Computed values

Crystal & Space group & lab value & Theory & Volume per atom [Å³/atom] \\
\hline
Mg$_2$Zn$_3$O$_5$ & Imm2, No. 44 & - & SevenNet-l3i5 (machine-learned potential) & 12.3 \\
wurtzite InP & - & InP (F-43m): volume = 25.03 Å³/atom (diffraction) & GGA-PBE & 26.4 \\